MACE-MPA-0 (machine-learned potential) predicts that BaAl2ZrO6 in P4/mmm has a shear modulus (Hill average) of 109.6 GPa, a Young's modulus (Hill average) of 272.2 GPa, an elastic constant C11 of 286.4 GPa, an elastic constant C12 of 153.7 GPa, an elastic constant C13 of 100.5 GPa and an elastic constant C33 of 298.6 GPa.

MACE-MPA-0 (machine-learned potential) predicts that niobium oxide arsenate (NbAsO5) in P4/nmm, #129 has a shear modulus (Hill average) of 42.96 GPa, a Young's modulus (Hill average) of 110.1 GPa, an elastic constant C11 of 200.9 GPa, an elastic constant C12 of 67.44 GPa, an elastic constant C13 of 46.28 GPa and an elastic constant C33 of 93.48 GPa.

PBE gives alpha-tungsten(VI) oxide in P4/nmm, #129 a shear modulus (Hill average) of 86.74 GPa, a Young's modulus (Hill average) of 215.8 GPa, an energy relative to the P4/ncc structure of 0.180 meV/atom, a Poisson's ratio (Hill average) of 0.244 and a longitudinal speed of sound in a polycrystal of 6.174 km/s.

When NaBr (Fm-3m) is measured, the Young's modulus is 30 GPa (polycrystal, 298 K). When NaBr (rock salt, Fm-3m) is measured, the shear modulus is 11.71 GPa (300 K, Hill average of single-crystal elastic constants, ultrasonic pulse) and the Poisson's ratio is 0.264 (295 K, Hill average of single-crystal elastic constants, ultrasonic pulse). PBE predicts that sodium bromide (NaBr) in P63/mmc, #194 (initially wurtzite) has a shear modulus (Hill average) of 4.43 GPa, a Young's modulus (Hill average) of 12.13 GPa, an energy relative to the CsCl type structure of -122.8 meV/atom and a Poisson's ratio (Hill average) of 0.368.

PBE+D3(BJ) predicts that In4TeSeS2 in P3m1 has a shear modulus (Hill average) of 15.01 GPa, a Young's modulus (Hill average) of 38.09 GPa, an elastic constant C11 of 62.28 GPa, an elastic constant C12 of 24.27 GPa, an elastic constant C13 of 13.20 GPa and an elastic constant C33 of 35.09 GPa.

PBE gives GeSnO3 in Pm-3m, #221 a shear modulus (Hill average) of 72.84 GPa, a Young's modulus (Hill average) of 186.1 GPa, an elastic constant C11 of 260.5 GPa, an elastic constant C12 of 78.46 GPa and an elastic constant C44 of 62.74 GPa.

In experiments on Ti (P63/mmc), the shear modulus is 44 GPa (α (hcp), 293 K), the Young's modulus is 106 GPa (hcp), the C11 is 160 GPa (α (hcp), single crystal, 298 K), the C12 is 92 GPa (hcp, single crystal, 298 K), the C13 is 69 GPa (hcp, single crystal, 298 K) and the C33 is 180.7 GPa (α, hexagonal close-packed, single crystal, 298 K, adiabatic). PET-OMat-S (machine-learned potential) gives alpha-Ti in P63/mmc a shear modulus (Hill average) of 58.57 GPa, a Young's modulus (Hill average) of 148.9 GPa, an elastic constant C11 of 195.2 GPa, an elastic constant C12 of 46.00 GPa, an elastic constant C13 of 73.44 GPa and an elastic constant C33 of 202.9 GPa.

SevenNet-0 (machine-learned potential) predicts that sodium hydroxide (NaOH) in Pbcm, #57 has a shear modulus (Hill average) of 20.34 GPa, a Young's modulus (Hill average) of 51.94 GPa, an energy relative to the P21/m structure of 14.40 meV/atom, a Poisson's ratio (Hill average) of 0.277, a longitudinal speed of sound in a polycrystal of 5.476 km/s and a transverse speed of sound in a polycrystal of 3.043 km/s.

MACE-MPA-0 (machine-learned potential) predicts that Mg2CdZn3S6 in P3m1, #156 has a shear modulus (Hill average) of 23.20 GPa, a Young's modulus (Hill average) of 61.64 GPa, an elastic constant C11 of 92.09 GPa, an elastic constant C12 of 46.94 GPa, an elastic constant C13 of 38.54 GPa and an elastic constant C33 of 107.6 GPa.

PET-OMAD-S (machine-learned potential) gives Zr4AlInN2 in P-6m2, #187 a shear modulus (Hill average) of 80.12 GPa, a Young's modulus (Hill average) of 199.6 GPa, an elastic constant C11 of 233.1 GPa, an elastic constant C12 of 78.09 GPa, an elastic constant C13 of 81.46 GPa and an elastic constant C33 of 230.3 GPa.

In experiments on CdTe (F-43m), the shear modulus is 14.2 GPa, the Young's modulus is 36.5 GPa, the C44 is 20.44 GPa (zincblende, 300 K), the transverse speed of sound is 1.7 km/s (zincblende, 300 K) and the Debye temperature is 158 K (from elastic constants, from measured elastic constants). WC predicts that cadmium telluride (CdTe) has a shear modulus (Hill average) of 13.11 GPa, a Young's modulus (Hill average) of 35.86 GPa, an elastic constant C44 of 18.44 GPa, a transverse speed of sound in a polycrystal of 1.505 km/s and an elastic Debye temperature of 155.2 K.

vdW-DF-cx gives copper zinc tin sulfide (Cu2ZnSnS4) in I-42m, #121 a shear modulus (Hill average) of 28.27 GPa, a Young's modulus (Hill average) of 75.88 GPa, an elastic constant C11 of 102.2 GPa, an elastic constant C12 of 70.35 GPa, an elastic constant C13 of 68.31 GPa and an elastic constant C33 of 102.8 GPa.

EAM (force field) predicts that W4Ti in R-3m has a shear modulus (Hill average) of 126.6 GPa, a Young's modulus (Hill average) of 322.9 GPa, an elastic constant C11 of 422.0 GPa, an elastic constant C12 of 159.8 GPa, an elastic constant C13 of 143.6 GPa and an elastic constant C33 of 417.2 GPa.

PBE+D3(BJ) gives AsTaBr8 in P2/m, #10 a shear modulus (Hill average) of 9.38 GPa, a Young's modulus (Hill average) of 23.49 GPa and a Poisson's ratio (Hill average) of 0.252.

MACE-MPA-0 (machine-learned potential) predicts that Fe2Au3Ni3 in P-4m2 has a shear modulus (Hill average) of 51.15 GPa, a Young's modulus (Hill average) of 138.8 GPa, an elastic constant C11 of 197.1 GPa, an elastic constant C12 of 150.9 GPa, an elastic constant C13 of 136.0 GPa and an elastic constant C33 of 214.2 GPa.

In experiments on SiO2 (P41212), the shear modulus is 39.1 GPa (low cristobalite), the Young's modulus is 65.17 GPa (α-cristobalite, 298 K, isotropic aggregate average from single-crystal elastic constants), the C11 is 59.4 GPa (single crystal, Brillouin scattering), the C12 is 3.8 GPa (single crystal, Brillouin scattering), the C13 is -4.4 GPa (single crystal, Brillouin scattering) and the C33 is 42.4 GPa (single crystal, Brillouin scattering). LDA gives alpha-cristobalite silicon dioxide in P41212, #92 a shear modulus (Hill average) of 38.12 GPa, a Young's modulus (Hill average) of 53.93 GPa, an elastic constant C11 of 47.40 GPa, an elastic constant C12 of 4.71 GPa, an elastic constant C13 of -10.36 GPa and an elastic constant C33 of 41.71 GPa.

PBE gives CdHg5S6 in Pm (remark: doubtful) a shear modulus (Hill average) of 14.76 GPa, a Young's modulus (Hill average) of 40.38 GPa, a Poisson's ratio (Hill average) of 0.368, a longitudinal speed of sound in a polycrystal of 3.228 km/s, a transverse speed of sound in a polycrystal of 1.477 km/s and an elastic Debye temperature of 165.7 K.

SevenNet-0 (machine-learned potential) predicts that Ga2AlPAs2 in Pm, #6 has a shear modulus (Hill average) of 30.79 GPa and a Young's modulus (Hill average) of 80.28 GPa.

PET-OMAD-S (machine-learned potential) predicts that rock-salt scandium antimonide has a shear modulus (Hill average) of 36.36 GPa, a Young's modulus (Hill average) of 92.57 GPa, an elastic constant C11 of 166.9 GPa, an elastic constant C12 of 18.55 GPa, an elastic constant C44 of 21.57 GPa and a Poisson's ratio (Hill average) of 0.273.

PET-OMat-S (machine-learned potential) predicts that CrNbCN in R3m, #160 has a shear modulus (Hill average) of 70.58 GPa, a Young's modulus (Hill average) of 193.9 GPa, an elastic constant C11 of 461.1 GPa, an elastic constant C12 of 187.4 GPa, an elastic constant C13 of 165.6 GPa and an elastic constant C33 of 363.3 GPa.

PBEsol predicts that CdSnO3 in R32 has a shear modulus (Hill average) of 48.86 GPa, a Young's modulus (Hill average) of 132.5 GPa, an elastic constant C11 of 242.6 GPa, an elastic constant C12 of 150.2 GPa and an elastic constant C13 of 101.8 GPa.

PET-OMAD-S+D3(BJ) (machine-learned potential) predicts that GeSi4C5 in R3m has a shear modulus (Hill average) of 169.7 GPa, a Young's modulus (Hill average) of 402.2 GPa, an elastic constant C11 of 461.6 GPa, an elastic constant C12 of 115.3 GPa, an elastic constant C13 of 60.22 GPa and an elastic constant C33 of 519.7 GPa.

PET-OMAD-S (machine-learned potential) gives In2GaPAs2 in P3m1, #156 a shear modulus (Hill average) of 29.19 GPa, a Young's modulus (Hill average) of 75.27 GPa, an elastic constant C11 of 104.5 GPa, an elastic constant C12 of 39.81 GPa, an elastic constant C13 of 33.58 GPa and an elastic constant C33 of 112.9 GPa.

PET-OMat-S (machine-learned potential) gives CsCl-type ScAl a shear modulus (Hill average) of 39.45 GPa, a Young's modulus (Hill average) of 101.0 GPa, an elastic constant C11 of 89.54 GPa, an elastic constant C12 of 70.16 GPa, an elastic constant C44 of 90.27 GPa and a Poisson's ratio (Hill average) of 0.280.

Experiment gives Te (P3121) a shear modulus of 16 GPa (trigonal), a Young's modulus of 41.2 GPa (A8), a C11 of 32.57 GPa (trigonal, single crystal, 298 K), a C12 of 9.1 GPa (single crystal), a C13 of 24.9 GPa (trigonal, single crystal, 298 K) and a C33 of 70.8 GPa (trigonal, single crystal, 298 K). PET-OMat-S (machine-learned potential) gives t-tellurium a shear modulus (Hill average) of 11.56 GPa, a Young's modulus (Hill average) of 29.95 GPa, an elastic constant C11 of 32.35 GPa, an elastic constant C12 of 15.34 GPa, an elastic constant C13 of 20.60 GPa and an elastic constant C33 of 49.28 GPa.

PET-OMat-S (machine-learned potential) gives RuCoPdSi6 in Imm2 a shear modulus (Hill average) of 56.05 GPa, a Young's modulus (Hill average) of 148.8 GPa, a Poisson's ratio (Hill average) of 0.328, a longitudinal speed of sound in a polycrystal of 6.284 km/s, a transverse speed of sound in a polycrystal of 3.182 km/s and an elastic Debye temperature of 435.5 K.

PET-OMat-S (machine-learned potential) predicts that VWN2 in P-3m1, #164 has a shear modulus (Hill average) of 232.5 GPa, a Young's modulus (Hill average) of 571.0 GPa, an elastic constant C11 of 571.8 GPa, an elastic constant C12 of 203.9 GPa, an elastic constant C13 of 210.0 GPa and an elastic constant C33 of 787.6 GPa.

rigid-ion Morse (force field) predicts that TiGeO4 in Cmmm, #65 has a shear modulus (Hill average) of 146.4 GPa and a Young's modulus (Hill average) of 368.2 GPa.

PET-OMat-S (machine-learned potential) gives Hf3Ge in Pm-3n, #223 a shear modulus (Hill average) of 44.16 GPa, a Young's modulus (Hill average) of 116.4 GPa, an elastic constant C11 of 195.6 GPa, an elastic constant C12 of 62.06 GPa, an elastic constant C44 of 33.29 GPa and a Poisson's ratio (Hill average) of 0.318.

optB88-vdW gives ordered Si0.5Ge0.5 in R3, #146 (remark: doubtful) a shear modulus (Hill average) of 53.44 GPa, a Young's modulus (Hill average) of 125.5 GPa, an elastic constant C11 of 144.4 GPa, an elastic constant C12 of 31.19 GPa, an elastic constant C13 of 27.63 GPa and an elastic constant C33 of 118.9 GPa.

MACE-MPA-0 (machine-learned potential) gives CoInNi in P3m1, #156 a shear modulus (Hill average) of 33.23 GPa, a Young's modulus (Hill average) of 90.69 GPa, an elastic constant C11 of 144.4 GPa, an elastic constant C12 of 87.13 GPa, an elastic constant C13 of 85.65 GPa and an elastic constant C33 of 214.7 GPa.

EAM (force field) predicts that PtCo2Pd5 in Pm, #6 has a shear modulus (Hill average) of 63.44 GPa and a Young's modulus (Hill average) of 172.7 GPa.